First-principles data

[MACE-MPA-0 (machine-learned potential)] GeSi3 in R-3m, Ga substituting for Ge, 1 in 8: energy of substitution = 0.33 eV
[DFT (PBE)] ordered Hf0.5Ti0.5S2 in Pc, monoclinic, neutral Hf-on-Ti antisite, 24-atom cell: mean outward displacement of first-shell atoms from the defect site = 0.061 Å, largest displacement of a host atom = 0.097 Å
[DFT (PBE)] C40 tantalum digermanide(0001), 6.7 Å film (remark: doubtful: it includes the strain energy of another functional's geometry): specific surface energy = 1.77 J m⁻²
[rev-vdW-DF2] Sc2Ge2S5 in P-3m1, Zr substituting for Sc, 1 in 8 (remark: doubtful: the moment doesn't fit the electron count, so bands are partly filled on this k-mesh): total spin moment per cell = 0.781 μB, largest on-site spin moment = 0.204 μB
[WC] nickel hydride(001) in Fm-3m, cubic, 5.6 Å film (remark: doubtful): electronic density of states near the Fermi level (within about 0.2 eV) = 0.618 states/eV per atom
[HSE06@PBE] ordered GaTe0.5S0.5, 2D sheet: theoretical E_g = 2.19 eV
[r²SCAN+rVV10] Sb2S2Te in C2/m, monoclinic: highest Γ-point phonon frequency of the simulation cell = 261.0 1/cm
[DFT (PBE)] magnesium metasilicate in Imm2, orthorhombic, Al incorporated on the Si sublattice (site 1 of 2), 1 in 6: largest on-site spin moment = 0.088 μB
[optB88-vdW] ordered Hf0.5Zr0.5STe in P3m1, trigonal, neutral vacant Hf site, 24-atom cell: electronic density of states near the Fermi level (within about 0.4 eV) = 0.263 states/eV per atom
[DFT (PBEsol)] Pb7S2Te5 in C2/m, monoclinic, neutral interstitial Pb, 42-atom cell, from the pure elements: formation energy = 2.38 eV
[HSE03] rock-salt lead selenide(001) in Fm-3m, cubic, 12.2 Å film: ionization energy = 4.59 eV
[PW91] ordered CrP0.5As0.5(100) in Pmn2_1, orthorhombic, 4.7 Å film (remark: doubtful): electron work function = 4.75 eV
[r2SCAN meta-GGA] Hf2ZrCN2 in P-3m1, trigonal, neutral vacant C site, 24-atom cell: electronic density of states near the Fermi level (within about 0.4 eV) = 0.279 states/eV per atom
[DFT (PBEsol)] D1a WNi4(110), 8.0 Å film: mean distance to the closest neighbouring atom = 2.451 Å, separation of the film's two opposite outermost atomic planes = 6.992 Å, minimum nearest-neighbour distance = 2.437 Å
[MS2] zinc-blende gallium phosphide(110), 11.5 Å film: E_vac − E_CBM = 4.26 eV [experiment: electron affinity 3.74 eV ((110) face, photoemission ionisation energy less the band gap)]
[DFT (PBEsol)] silicon disulfide, (110) slab, about 10 Å thick: theoretical lowest direct band-gap energy E_dir = 2.449 eV
[DFT (PBE)] W3Mo2 in Fmmm: enthalpy of formation = 0.00 eV/atom
[optB88-vdW] In2GaAl3As6 in Cm, monoclinic: theoretical E_g = 0.37 eV
[HSEsol] In2AlP2As in P3m1, Ge substituting for Al, 1 in 4: theoretical ε(lowest unoccupied) − ε(highest occupied) = 0.000 eV
[DFT-LDA] ordered Sn0.75Ge0.25O2 in Immm, orthorhombic, Ga incorporated on the Sn sublattice (site 2 of 2), 1 in 6: energy of substitution = 1.54 eV
[MACE-MPA-0 (machine-learned potential)] In2ScGaO6 in R3, rhombohedral, neutral interstitial Ga, 40-atom cell, from the pure elements: formation energy = 3.08 eV
[r2SCAN meta-GGA] Al2Cu(100) in C2/m, monoclinic, 6.7 Å film (remark: doubtful: it includes the strain energy of another functional's geometry): specific surface energy = 0.97 J m⁻²
[PBE+D3(BJ)] TiSnS4 in Cm, monoclinic, 2D sheet, 1 layer: mean distance to the closest neighbouring atom = 2.472 Å, thickness between the outermost atoms = 2.923 Å, lattice constant a = 3.516 Å, b = 6.221 Å
[revPBE] monoclinic zirconia(001), 5.2 Å film (remark: doubtful: it includes the strain energy of another functional's geometry): specific surface energy = 0.83 J m⁻² [experiment: ZrO2 (monoclinic, P21/c): mean surface energy 2.9 J/m² (surface enthalpy, hydrated surface, averaged over facets, calorimetry on nanoparticles)]